| Compound | Symmetry | Case | Theory | Remark | Result | expt. |
|---|---|---|---|---|---|---|
| CsP₂BiSe₆ | P2₁ | - | PET-OMat-S (machine-learned potential) | - | bulk modulus K 10 GPa | - |
| GaB3P4 | P-43m | - | SCAN | - | formation energy from the elements -0.27 eV per atom | - |
| Al₃P₂As | Cm | - | GFN1-xTB (tight binding) | - | lowest optical phonon frequency at Γ (imaginary shown as negative) 63.78 cm⁻¹ | - |
| RhCo | P3m1 | +2.4% biaxial strain in the (0001) plane | PBE | - | magnetic moment per atom 0.91 μB/atom | - |
| SrAl₄ | I4/mmm | under uniaxial strain of +3% in the [001] direction | PBE+D3(BJ) | - | average volume per atom 21.9 A^3/atom | - |
| Al₃PAs₂ | P3m1 | +1% (0001) biaxial strain | r2SCAN | - | average volume per atom 22.5 A^3/atom | - |
| iron diantimonide | Pa3̄ | - | PET-OMat-S (machine-learned potential) | - | formation energy from the elements 0.16 eV per atom | FeSb2 (Pnnm): formation enthalpy -15.1 kJ/mol (298 K) |
| ZrSnS₂Se₂ | Cm | -1.2% (100) biaxial strain | r2SCAN+D3(BJ) | - | average volume per atom 24.3 A^3/atom | - |
| ordered CsI₀.₅Br₀.₅ | Fm3̄m | biaxially strained by +1.6% in the (001) plane, cell otherwise fixed | PBEsol | - | static k value 9.8 | - |
| SnSi₂O₆ | C222 | -1.5% (100) biaxial strain | PBE | - | strain energy 2.885 meV per atom; mean biaxial stress (tension positive) -1.729 GPa | - |
| TaNbFe4In2 | R-3m | - | revPBE | doubtful | N(E) within ~0.2 eV of E_F 0.231 states/eV per atom | - |
| PbTiO2Te | P4mm | - | PBEsol | doubtful | static k value 160.7 | - |
| HfMoN₂ | P3̄m1 | - | PBEsol | - | average volume per atom 10.7 A^3/atom | - |
| tantalum arsenide | F4̄3m | - | PBE | - | average volume per atom 24.5 A^3/atom | - |
| NbSiC2 | P3m1 | - | PBE | - | N(E) within ~0.2 eV of E_F 0.250 states/eV per atom; arithmetic mean of the Voigt and Reuss shear moduli 74.61 GPa; VRH-averaged elastic modulus E 198.4 GPa; second-order elastic constant C11 338.6 GPa; second-order elastic constant C12 100.6 GPa; second-order elastic constant C13 125.0 GPa | - |
| B2 NiAl | Pm-3m | -3% biaxial strain in the (110) plane | PBEsol | - | average volume per atom 11.3 A^3/atom | unstrained NiAl (Pm-3m): volume 11.96 Å³/atom (diffraction) |
| Hg₂BeSTe₂ | Imm2 | - | PBEsol | doubtful | arithmetic mean of the Voigt and Reuss shear moduli 15.07 GPa; VRH-averaged elastic modulus E 41.29 GPa; VRH Poisson's ratio 0.370; aggregate compressional wave velocity V_P 3.187 km/s; transverse wave speed c_T in a polycrystalline solid 1.447 km/s; elastic Debye temperature θ_D 162.2 K | - |
| WMoS4 | P-3m1 | - | PBE+D3(BJ) | - | unit cell dimension a 3.151 Å; lattice parameter c 24.20 Å; ρ 6.512 g/cm³; avg. NN distance r_NN 2.404 Å | - |
| CaSn₂ZnO₄ | P4mm | at 2 gigapascals | r2SCAN | - | theoretical band gap 1.60 eV | - |
| 2H-tungsten diselenide | - | +1.5% shear deformation between [11̄00] and [0001] | B3PW91 | - | theoretical band gap 1.79 eV | unstrained WSe2 (2H, P63/mmc): band gap 1.2 eV (bulk, indirect) |
| BaAl₂ZrO₆ | P2₁/m | - | PBE | doubtful: it includes the strain energy of another functional's geometry | formation energy from the elements -2.85 eV per atom | - |
| MnNi₂O₄ | Fd3̄m | - | r2SCAN | - | magnetic moment per atom 1.00 μB/atom | - |
| CdZn | P-6m2 | - | LDA | - | N(E) within ~0.2 eV of E_F 0.235 states/eV per atom; Fermi velocity averaged over the Fermi surface 12.92 10⁵ m/s; arithmetic mean of the Voigt and Reuss shear moduli 14.81 GPa; VRH-averaged elastic modulus E 41.13 GPa; second-order elastic constant C11 125.7 GPa; second-order elastic constant C12 75.13 GPa | - |
| Sr₃Nb₂S₇ | C2/m | at 2 gigapascals | PET-MAD-S 1.6 (machine-learned potential) | - | average volume per atom 23.1 A^3/atom | - |
| InAlO₃ | R3c | +1% (0001) biaxial strain | HSE06@PBE | - | theoretical minimum direct band gap 3.687 eV | - |
| HfSnO₄ | R3̄m | - | LAK | - | theoretical band gap 3.09 eV | - |
| gamma-iron orthosilicate | Fd3̄m | +1.5% (001) biaxial strain | PBE | - | average volume per atom 10.2 A^3/atom | unstrained Fe2SiO4 (Fd-3m): volume 9.98 Å³/atom (296 K, diffraction) |
| GaIn₂NAs₂ | I4̄m2 | - | PBE+D3(BJ) | - | theoretical band gap 0.00 eV | - |
| SnSi₅Ge₆ | C2 | under uniaxial strain of +1% in the [010] direction | PBE | - | CBM effective mass 0.14 m_0 | - |
| CaLa₂TiO₆ | P2₁/c | under uniaxial strain of -0.75% in the [010] direction | PBEsol | doubtful | hole conductivity effective mass (directional harmonic mean) 3.323 m_0 | - |
| Ni | Fm-3m | - | LDA | - | N(E) within ~0.2 eV of E_F 1.692 states/eV per atom; Fermi velocity averaged over the Fermi surface 2.802 10⁵ m/s; spin polarization near the Fermi level -78.57 %; largest on-site spin moment 0.629 Bohr magnetons | ordered moment 0.62 μB (for Ni, neutron scattering) |
| Ga₂AlAs₃ | P3m1 | +1.6% (0001) biaxial strain | HSE06 | - | theoretical band gap 1.26 eV | - |